tetragonal Co1 Fe6 Pt2 Rh1 (P4mm) by PBEsol -> atomic volume 12 A^3/atom
Al2W5 (R-3m) by PBEsol -> atomic volume 15 A^3/atom
monoclinic Cu6 Ge2 In1 Y6 (C2/m) by r2SCAN -> average DOS within approximately ±0.4 eV of the Fermi level 0.579 states/eV per atom
monoclinic Cd1 Hg4 Mg1 S6 (Cm), +1.6% uniaxial strain along [100], other dimensions held by PBEsol -> computed band-gap energy 0.3 eV
orthorhombic C4 O4 Os1 (Ibam) by HSE06 -> computed band-gap energy 3.2 eV
monoclinic C10H16N4O4 (P21/c) by optPBE-vdW -> atomic volume 9 A^3/atom [lab value: volume = 9.21 Å³/atom (150 K, diffraction)]
monoclinic ordered ZnS0.75Te0.25 (Pm) by PET-OMat-S (machine-learned potential) -> heat of formation -0.7 eV atom⁻¹
BaLuCuS2Se (Cmcm), on the lattice of BaLaCuS2Se by vdW-DF2 -> electron effective mass m* 0.60 m_e
monoclinic ordered HgS0.25Se0.5Te0.25 (C2) by Stillinger-Weber (force field) -> incompressibility 52 GPa
Zr2NbMoS8 (Imm2) by optPBE-vdW -> average DOS within approximately ±0.4 eV of the Fermi level 0.344 states/eV per atom
cubic Cu4 In1 Zr1 (F-43m) by PET-OMAD-S (machine-learned potential) -> heat of formation -0.2 eV atom⁻¹
orthorhombic Mg1 Se2 (Pnnm) by HSE06 -> atomic volume 23 A^3/atom